First-principles data

Compound & Symmetry & System & Functional & Remark & Calculated band gap [eV] & experiment \\
\hline
monoclinic Ga$_{16}$In$_{7}$LaN$_{24}$ & Pm & - & HSE06 hybrid DFT & - & 2.30 & - \\
orthorhombic RhYO$_{3}$ & Pnma & start: r²SCAN & GW (G0W0@r2SCAN) & - & 2.12 & - \\
trigonal Zr$_{10}$KO$_{2}$N$_{9}$ & P$\bar{3}$m1 & - & r2SCAN meta-GGA & - & 0.00 & - \\
rhombohedral dysprosium oxide & R$\bar{3}$m & - & HSE06 hybrid DFT & 4f levels left out & 4.77 & Dy2O3 (Ia-3): band gap 5.0 eV \\
monoclinic PtNiCs$_{4}$As$_{4}$ & C2/m & - & HSE06 hybrid DFT & - & 1.47 & - \\
orthorhombic BaV$_{2}$O$_{8}$Se & Pnma & - & DD-RSH-CAM with spin-orbit coupling & - & 4.65 & band gap 2.13 eV (powder, UV-vis diffuse reflectance) \\
monoclinic titanium triselenide & P2$_{1}$/m & - & r2SCAN+rVV10 & - & 0.18 & - \\
monoclinic lanthanum oxide & C2/m & - & HSE06 hybrid DFT & - & 4.35 & La2O3 (P-3m1): band gap 5.9 eV \\
monoclinic Al$_{3}$H$_{4}$F$_{5}$ & C2/c & - & r2SCAN meta-GGA & - & 5.35 & - \\
cubic barium magnesium orthosilicate & P2$_{1}$3 & - & r2SCAN meta-GGA & - & 5.04 & - \\
tetragonal Ra$_{3}$Ge$_{2}$Si$_{2}$Se & I4cm & - & HSE06 hybrid DFT & - & 1.26 & - \\
cubic PdGe$_{2}$ & Pa$\bar{3}$ & - & HSE06 hybrid DFT & - & 0.00 & - \\